L21 SnNiCu₂ was studied in rev-vdW-DF2, where its unit cell dimension a equals 6.040 angstrom. When it is measured, a = 5.92 Å (Cu2AlMn type (L21)).

Within LAK, orthorhombic lanthanum indate (space group No. 62) is found to have a unit cell dimension a of 6.002 angstrom, a cell length b of 8.348 angstrom and a lattice constant c of 5.792 angstrom. Experimentally, it has a = 5.92, b = 8.2, c = 5.71 Å (polycrystal, 95% dense, powder X-ray diffraction, on the paper's own axes).

Within DFT (PBE), In₂Li₂GeS₆ (space group No. 9) is found to have a unit cell dimension a of 12.397 angstrom, a cell length b of 7.235 angstrom, a lattice constant c of 12.348 angstrom and a beta of 110.04 °. In experiments on it, a = 12.165, b = 7.084, c = 12.131 Å (single crystal, 296 K, single-crystal diffraction, on the paper's own axes).

Within r2SCAN+D4, calcite CaCO3 (space group R-3c) is found to have a unit cell dimension a of 4.994 angstrom and a lattice constant c of 16.882 angstrom. As measured, CaCO3 (R-3c) has a = 4.994, c = 17.08 Å (calcite).

double perovskite barium gadolinium niobate (space group No. 87) was studied in r2SCAN+D4, where its unit cell dimension a equals 5.979 angstrom and its lattice constant c equals 8.549 angstrom. When it is measured, a = 5.999, c = 8.52 Å (diffraction).

Within DFT (PBE), MnP-type nickel monosilicide is found to have a unit cell dimension a of 5.174 angstrom, a cell length b of 3.366 angstrom and a lattice constant c of 5.615 angstrom. Experimentally, it has a = 5.175, b = 3.332, c = 5.609 Å (diffraction, on the paper's own axes).

Within MS2, fcc cesium is found to have a unit cell dimension a of 7.848 angstrom.

c-indium(III) oxide was studied in revPBE+D3, where its unit cell dimension a equals 10.235 angstrom. As measured, it has a = 10.117 Å (cubic bixbyite, single crystal, flux-grown).

phosphoric acid (space group No. 14) was studied in HSE06 hybrid DFT, where its unit cell dimension a equals 5.927 angstrom, its cell length b equals 4.814 angstrom, its lattice constant c equals 12.470 angstrom and its beta equals 96.79 °.

Within r2SCAN+D3, Ag₂KSbS₄ (space group No. 121) is found to have a unit cell dimension a of 6.858 angstrom and a lattice constant c of 8.356 angstrom. Measurements on Ag2KSbS4 (I-42m) find a = 6.886, c = 8.438 Å (diffraction).

Within DFT (PBEsol), Li4GeS4 (space group Pnma) is found to have a unit cell dimension a of 14.029 angstrom, a cell length b of 7.704 angstrom and a lattice constant c of 6.078 angstrom. As measured, it has a = 14.034, b = 7.755, c = 6.15 Å (diffraction, on the paper's own axes).

Within BLYP, marcasite-type ruthenium diphosphide is found to have a unit cell dimension a of 5.199 angstrom, a cell length b of 6.016 angstrom and a lattice constant c of 2.991 angstrom. As measured, it has a = 5.117, b = 5.891, c = 2.871 Å (diffraction, on the paper's own axes).

Within BEEF-vdW, D024 ZrPd3 (space group P63/mmc) is found to have a unit cell dimension a of 5.720 angstrom and a lattice constant c of 9.408 angstrom. In the lab, it shows a = 5.623, c = 9.254 Å (TiNi3 type).

Within HSE06+D3, ZnYCsSe₃ (space group No. 63) is found to have a unit cell dimension a of 4.081 angstrom, a cell length b of 15.504 angstrom and a lattice constant c of 10.789 angstrom. When ZnYCsSe3 (Cmcm) is measured, a = 4.141, b = 15.815, c = 10.928 Å (153 K, diffraction, on the paper's own axes).

Within rev-vdW-DF2, rock-salt RbI (space group Fm-3m) is found to have a unit cell dimension a of 7.319 angstrom. Measurements on it find a = 7.347 Å (NaCl type, powder, 300 K, X-ray diffraction).

gold trichloride (space group No. 14) was studied in r2SCAN+D4, where its unit cell dimension a equals 6.527 angstrom, its cell length b equals 11.022 angstrom, its lattice constant c equals 6.410 angstrom and its beta equals 113.11 °. As measured, AuCl3 (P21/c) has a = 6.57, b = 11.04, c = 6.44 Å (X-ray cell quoted from Acta Cryst. 11, on the paper's own axes).

Within r2SCAN+D3, lithium metagermanate (space group No. 36) is found to have a unit cell dimension a of 9.529 angstrom, a cell length b of 5.413 angstrom and a lattice constant c of 4.824 angstrom. In the lab, it shows a = 9.634, b = 5.481, c = 4.843 Å (diffraction, on the paper's own axes).

Within HSEsol, orthorhombic calcium metagermanate perovskite is found to have a unit cell dimension a of 5.241 angstrom, a cell length b of 7.381 angstrom and a lattice constant c of 5.212 angstrom. Experiment gives CaGeO3 (Pnma) a = 5.269, b = 7.445, c = 5.261 Å (diffraction, on the paper's own axes).

half-Heusler hafnium nickel tin was studied in rVV10, where its unit cell dimension a equals 6.156 angstrom. Experiment gives it a = 6.076 Å (laboratory powder XRD).

Th3P4-type La₃S₄ was studied in SCAN, where its unit cell dimension a equals 8.745 angstrom. In experiments on it, a = 8.7 Å (diffraction).

Within revTPSS, B1 thorium monocarbide is found to have a unit cell dimension a of 5.333 angstrom. When it is measured, a = 5.34 Å (fcc).

Mo₃Mn₂O₈ (space group No. 186) was studied in HSE06+D3 (remark: D3 may have made this false), where its unit cell dimension a equals 5.726 angstrom and its lattice constant c equals 10.214 angstrom. In the lab, it shows a = 5.798, c = 10.271 Å (single crystal, 300 K, single-crystal X-ray diffraction).

Within HSE06 hybrid DFT, HoB2 (space group P6/mmm) is found to have a unit cell dimension a of 3.274 angstrom and a lattice constant c of 3.815 angstrom. Measurements on HoB2 (P6/mmm) find a = 3.281, c = 3.813 Å (AlB2 type, polycrystal, X-ray diffraction).

Within rVV10, Pb2O3 (space group P21/c) is found to have a unit cell dimension a of 7.691 angstrom, a cell length b of 5.790 angstrom, a lattice constant c of 7.916 angstrom and a beta of 112.76 °.

alane (space group No. 167) was studied in r2SCAN+D4, where its unit cell dimension a equals 4.396 angstrom and its lattice constant c equals 11.736 angstrom. Measurements on it find a = 4.449, c = 11.804 Å (α).

Ba5Ta4O15 (space group P-3m1) was studied in r2SCAN+rVV10, where its unit cell dimension a equals 5.780 angstrom and its lattice constant c equals 11.781 angstrom. Measurements on it find a = 5.79, c = 11.802 Å (powder XRD).

PtCe (space group No. 63) was studied in B3LYP, where its unit cell dimension a equals 4.024 angstrom, its cell length b equals 11.699 angstrom and its lattice constant c equals 4.417 angstrom. In the lab, it shows a = 3.884, b = 10.845, c = 4.516 Å (diffraction, on the paper's own axes).

Within optB88-vdW, Li2B4O7 (space group I41cd) is found to have a unit cell dimension a of 9.475 angstrom and a lattice constant c of 10.366 angstrom. As measured, it has a = 9.479, c = 10.29 Å (diomignite, synthetic).

CsSbS2 (space group P21/c) was studied in rVV10, where its unit cell dimension a equals 7.681 angstrom, its cell length b equals 9.742 angstrom, its lattice constant c equals 7.183 angstrom and its beta equals 101.49 °. Measurements on CsSbS2 (P21/c) find a = 7.715, c = 7.059 Å (structure determination, on the paper's own axes).

CsCl-type cesium iodide was studied in vdW-DF-cx, where its unit cell dimension a equals 4.516 angstrom. As measured, it has a = 4.56 Å (CsCl type).

Within r2SCAN0, Ba3Ho2P4S16 (space group Pbcn) is found to have a unit cell dimension a of 19.232 angstrom, a cell length b of 10.324 angstrom and a lattice constant c of 12.655 angstrom. In the lab, it shows a = 19.088, b = 10.248, c = 12.565 Å (293 K, diffraction, on the paper's own axes).

Within optB88-vdW, orthorhombic CaCl2 (space group Pnnm) is found to have a unit cell dimension a of 6.167 angstrom, a cell length b of 6.478 angstrom and a lattice constant c of 4.126 angstrom. Experimentally, it has a = 6.261, b = 6.429, c = 4.167 Å (298 K, X-ray powder diffraction, on the paper's own axes).